First-principles data

r²SCAN+rVV10 gives Ti3Rh2NiGaAl2 (space group Amm2, #38) a volume per atom of 14 Å³ per atom.

DD-PBE0 predicts that AgInSe2O8 (space group C2/m, #12) has a theoretical band gap Eg of 4.2 eV.

Experiment gives unstrained SiO2 (rutile (stishovite), P42/mnm) a highest zone-centre phonon of 967 cm⁻¹ (Raman scattering). MACE-MPA-0 (machine-learned potential) predicts that β-cristobalite SiO2 (space group I-42d, #122) ((110) plane strained biaxially by +4.5%, remaining dimensions unchanged) (remark: without LO-TO splitting) has an ω_max(Γ) of 1115 1/cm.

B3LYP gives manganese nickel oxide (MnNi2O6) (space group P-31m, #162) a highest spin moment of any atom of 2.692 μB.

MACE-MPA-0 (machine-learned potential) gives intermetallic NbCuZn (space group Cmcm, #63) an E_f of 0.0 eV/atom.

PET-OMat-S (machine-learned potential) predicts that In2GaP2Sb (space group P3m1) has a volume per atom of 28 Å³ per atom.

r2SCAN predicts that intermetallic MgZrIrRh (space group F-43m, #216) has a room-temperature resistivity of 9 uOhm cm.

PET-OMAD-S (machine-learned potential) gives Al2ZnGeN4 (space group I-4, #82) an E_f of -0.9 eV/atom.

r2SCAN gives Cu3As2O8 (space group P-1, #2) (remark: not the ground state; without LO-TO splitting) an ω_max(Γ) of 866 1/cm.

PBEsol gives Sr6Al4AsP7 (space group P1, #1) an E_f of -1.0 eV/atom.

r2SCAN predicts that titanium tungsten molybdenum silicide (TiWMo2Si8) (space group Pmmm, #47) has an E_f of -0.4 eV/atom.

SCAN+rVV10 predicts that barium scandium lithium oxide (Ba2ScLiO4) (space group P4/mmm, #123) has an E_f of -3.0 eV/atom.

r2SCAN gives lithium mercury bismuth fluoride (LiHgBiF6) (space group P3, #143) (uniaxial strain ∥ [0001]: +0.5%) an ε(0) of 38.

revM11 gives CdInSbSe (space group R3m, #160) a theoretical band gap Eg of 4.4 eV.

HSE06 gives intermetallic Ca6MgCd3In2 (space group I4mm, #107) an E_f of -0.4 eV/atom.

HSE06 gives CsScTe2 (space group R3m) a theoretical minimum direct band gap of 2.059 eV.

HSE12 predicts that Pt4Pd5Au3 (space group Cm) (remark: doubtful) has an E_mix (ref. PtPd2 and PtAu2, both P-3m1) of -37.10 meV per atom.

PBEsol+DMFT gives magnesium iron oxide (MgFe2O3) (space group C2/m, #12) (under 4.5 GPa pressure) (remark: not the ground state) a theoretical band gap Eg of 3.0 eV.

PBEsol gives Cd2GeO4 (space group I-42m, #121) an elastic-constant Debye temperature TD of 235.1 K.

GW (G₀W₀@r²SCAN) gives calcium zirconium chloride (CaZrCl6) (space group Fm-3m, #225) a theoretical minimum direct band gap of 6.214 eV.

HSE06 gives Al4N3P (space group P3m1, #156) (with the lattice vectors of Ga4N3P) a theoretical band gap Eg of 0.0 eV.

HSE12s gives TaPd2Ni (space group P4/mmm) a minimum optical phonon frequency ω_min at the Γ point (imaginary modes negative) of 103.6 1/cm.

PBEsol predicts that beryllium lithium vanadium oxide (BeLiVO4) (space group I-4, #82) has an ε(0) of 8.

rVV10 gives NbMoSeTe3 (space group P3m1) (+3% biaxial strain in the (0001) plane) a minimum optical phonon frequency ω_min at the Γ point (imaginary modes negative) of 20.18 1/cm.

rVV10 predicts that Si3GeS6Se2 (space group P1) (remark: doubtful: it relaxed to a cell whose proportions differ from the given one's by over 8%) has an electron band mass of 0.92 m_0.

PBEsol gives intermetallic Ti2Ag3 (space group C2/m, #12) (remark: without LO-TO splitting) an ω_max(Γ) of 223 1/cm.

rVV10 gives PCl3 (space group P6_3, #173) a volume per atom of 28 Å³ per atom.

PBEsol gives Si3Ge2Sn (space group I-4m2) a volume per atom of 23 Å³ per atom.

HSE06 gives Cd2MgS2Te (space group Imm2, #44) a minimum optical phonon frequency ω_min at the Γ point (imaginary modes negative) of 54.15 1/cm.

As measured, unstrained Pt3In (Cu3Au type, Pm-3m) has a = 3.99 Å. As measured, unstrained Pt3In (yixunite, Pm-3m) has a density of 18.33 g/cm³. r2SCAN predicts that L12 Pt3In (space group Pm-3m, #221) (biaxially strained by +1.6% in the (111) plane) has a cell length a of 4.037 Å, a density of 17.68 g/cc, a mean NN distance of 2.825 Å, a shortest In–X distance (X in the first shell) of 2.825 Å, a maximum first-shell bond length around indium of 2.884 Å and a lattice strain perpendicular to the (111) planes of -1.548 %.

Experiment gives SrZnO2 (Pnma) a band gap of 3.95 eV (nanostructure, optical absorption edge). DD-RSH-CAM predicts that strontium zinc oxide (SrZnO2) (space group Cmcm, #63) has a theoretical band gap Eg of 5.1 eV.

PBEsol predicts that silver copper indium sulfide (AgCu2InS4) (space group I-42m, #121) (with the lattice vectors of AgCu2GaS4) has a room-temperature resistivity of 46 uOhm cm.